Within DFT-r2SCAN, moganite (silicon(IV) oxide) ((100)-plane biaxial strain: +3%, cell clamped out of plane) is found to have an elastic strain energy of 3.912 meV atom⁻¹ and a ⟨σ_∥⟩ (tension positive) of 1.528 GPa.

Within WC, cubic NbCu5 (space group F-43m, no. 216) is found to have a near-Fermi-level density of states (DOS, window half-width ≈ 0.2 eV) of 0.499 states/eV per atom.

Within SOGGA11, BaCaBiPO6 (space group R3) (remark: doubtful) is found to have an electron band mass of 0.53 m_0.

Within TASK, trigonal GaAl2P3 (space group P3m1, no. 156) ((0001) plane strained biaxially by -2.4%) is found to have a calculated direct gap E_g,dir of 3.513 eV.

orthorhombic ordered Mg0.5Cd0.25Zn0.25Te (space group Pmm2, no. 25) was studied in PET-OMAD-S (machine-learned potential), where its bulk modulus K equals 39 GPa.

Within r2SCAN+SOC, Mg4IrRhGe2 (space group P-6m2) is found to have a near-Fermi-level density of states (DOS, window half-width ≈ 0.2 eV) of 0.292 states/eV per atom.

Experimentally, AgAlSe2 (I-42d) has a volume of 23.83 Å³/atom (diffraction). tetragonal silver aluminium diselenide (space group P-4m2, no. 115) was studied in MACE-MPA-0 (machine-learned potential), where its atomic volume equals 25.3 Å³/atom.

hexagonal YZrCu2Ge2 (space group P-6m2, no. 187) was studied in DFT-HSE06, where its near-Fermi-level density of states (DOS, window half-width ≈ 0.2 eV) equals 0.287 states/eV per atom.

monoclinic PS (space group C2/c, no. 15) was studied in DFT-r2SCAN, where its calculated bandgap equals 2.48 eV.

Within rev-vdW-DF2, BaMg2Au2 (space group I4/mmm) is found to have a near-Fermi-level density of states (DOS, window half-width ≈ 0.2 eV) of 0.435 states/eV per atom.

YTaN2 (space group P63/mmc) was studied in DFT-PBEsol, where its near-Fermi-level density of states (DOS, window half-width ≈ 0.2 eV) equals 0.042 states/eV per atom, its G_H equals 175.5 GPa, its polycrystalline Young's modulus (Hill) equals 431.0 GPa, its single-crystal elastic constant C11 equals 481.2 GPa, its single-crystal elastic constant C12 equals 147.2 GPa and its single-crystal elastic constant C13 equals 150.6 GPa.

Within r2SCAN+rVV10, W2S3Te (space group P3m1) (+2% uniaxial strain along [11-20]) is found to have an elastic strain energy of 4.977 meV atom⁻¹ and a σ_uniaxial (tensile > 0) of 3.949 GPa.